First-principles data

Task: estimate the DFT (r2SCAN) result for Au4NCl in #119.
Answer: cell parameter a 7.088 Å, c lattice constant 4.438 Å, mass per unit volume 12.47 g/cm^3, average nearest-neighbor distance 2.211 Å, shortest Cl–neighbor distance in the first coordination shell 2.766 Å and maximum distance from Cl to its first-shell neighbors 2.766 Å

Q: What does PBE+D3(BJ) give for InTe (indium monotelluride) in #12 ((001) in-plane biaxial strain of -1.5%)?
A: The cell parameter a is 12.21 Å, the unit-cell parameter b is 4.386 Å, the c lattice constant is 4.852 Å, the mass per unit volume is 6.591 g/cm^3, the average nearest-neighbor distance is 2.863 Å and the shortest Te–neighbor distance in the first coordination shell is 2.897 Å.
In the lab, unstrained InTe (I4/mcm) shows a density of 6.29 g/cm³ (298 K).

Task: estimate the DFT-PBE result for GePdO2 in #123 (remark: without LO-TO splitting).
Answer: highest optical phonon frequency at Γ 576 cm-1

Task: estimate the DFT (r2SCAN) result for VNb4Ta3N8 in #8.
Answer: calculated E_g 0.0 eV

Q: What does DFT-PBE give for Ni3PSn2Cl in #160?
A: The cell parameter a is 5.506 Å, the c lattice constant is 13.57 Å, the mass per unit volume is 6.710 g/cm^3, the average nearest-neighbor distance is 2.335 Å, the shortest Sn–neighbor distance in the first coordination shell is 2.652 Å and the maximum distance from Sn to its first-shell neighbors is 3.275 Å.

Task: estimate the DFT-PBEsol result for Al5As4Sb in #160 (+0.8% strain applied along the [0001] axis).
Answer: average transverse strain -0.171 %

Task: estimate the DFT-PBEsol result for kyanite (Al2SiO5).
Answer: cell parameter a 5.587 Å, unit-cell parameter b 7.143 Å, c lattice constant 7.877 Å, mass per unit volume 3.636 g/cm^3, average nearest-neighbor distance 1.725 Å and shortest interatomic distance involving Al 1.825 Å
Measurements on it find a = 7.126, b = 7.852, c = 5.572 Å (single crystal, single-crystal X-ray diffraction, on the paper's own axes) and a density of 3.6 g/cm³ (kyanite).

Task: estimate the PBE+D4 result for AuLi3 in #225.
Answer: atomic volume 15 Å3/atom
Experiment gives AuLi3 (Fm-3m) a volume of 15.64 Å³/atom (diffraction).

Task: estimate the DFT-PBE result for HgCdSe2 in #115 ((001) in-plane biaxial strain of +1%).
Answer: strain perpendicular to the (001) plane -1.476 %

Q: What does r2SCAN+D3(BJ)-ATM give for Zn2SeS in #156 (+2% strain applied along the [11-20] axis)?
A: The atomic volume is 21 Å3/atom.

Q: What does DFT-PBE give for AuPtCs2F6 in #225?
A: The ΔE_f is -1.7 eV atom⁻¹.

Task: estimate the MACE-MPA-0 (machine-learned potential) result for Zn3CdSe4 in #215.
Answer: atomic volume 25 Å3/atom

Q: What does MACE-MPA-0 (machine-learned potential) give for Ag3Pd3Sn2 in Pm (remark: doubtful: it relaxed to a cell whose proportions differ from the given one's by over 8%; without LO-TO splitting)?
A: The highest optical phonon frequency at Γ is 153 cm-1.

Task: estimate the PET-OMAD-S (machine-learned potential) result for Ir4Ta2TiZrSi4 in #6 ((001) in-plane biaxial strain of -3%).
Answer: energy difference ΔE with respect to the unstrained lattice 32.43 meV atom⁻¹ and average of the two in-plane principal stresses (tension taken as positive) -12.14 GPa

Task: estimate the SevenNet-l3i5 (machine-learned potential) result for ZnLiB2 in #187.
Answer: ΔE_f 0.1 eV atom⁻¹

Q: What does rSCAN give for MoReS3Se in P3m1?
A: The net spin moment is 0.1 Bohr magnetons per atom.

Q: What does SevenNet-0 (machine-learned potential) give for AuAlZr2O6 in Pmm2?
A: The bulk modulus is 94 GPa.

Q: What does DFT (LDA) give for AlB3N3P in Cm (-1.5% uniaxial strain along [001])?
A: The atomic volume is 8 Å3/atom.

Q: What does rigid-ion Morse (force field) give for wurtzite magnesium oxide ((11-20) in-plane biaxial strain of +1.5%) (remark: without LO-TO splitting)?
A: The highest optical phonon frequency at Γ is 607 cm-1.
Measurements on unstrained MgO (rocksalt, Fm-3m) find a highest zone-centre phonon of 396 cm⁻¹ (single crystal, 300 K, infrared spectroscopic ellipsometry).

Q: What does GFN1-xTB (tight binding) give for Sn6S in #163 ((0001) in-plane biaxial strain of +1%)?
A: The energy difference ΔE with respect to the unstrained lattice is 3.455 meV atom⁻¹ and the average of the two in-plane principal stresses (tension taken as positive) is 2.561 GPa.

Q: What does GW (G0W0@PBE) give for cubic perovskite rubidium niobate?
A: The calculated direct band gap is 2.769 eV.

Q: What does DFT (LDA) give for LuOCl (lutetium oxychloride) in #129?
A: The wavenumber of the lowest-lying optical phonon at the Brillouin zone centre (negative if imaginary) is 93.28 cm-1, the one-third of the trace of the high-frequency dielectric tensor is 4.683, the isotropically averaged refractive index n(λ → ∞) is 2.164 and the Δn (n_e − n_o) is -0.057.

Q: What does PW91 give for Al3Pt2 in #164?
A: The density of states N(E) averaged over approximately E_F ± 0.2 eV is 0.176 states/eV per atom.

Q: What does DFT (LDA) give for HfTiAg in I4mm (+1% biaxial strain in the (100) plane, other dimensions held)?
A: The density of states N(E) averaged over approximately E_F ± 0.2 eV is 0.537 states/eV per atom and the ⟨v_F⟩ is 3.901 10⁵ m/s.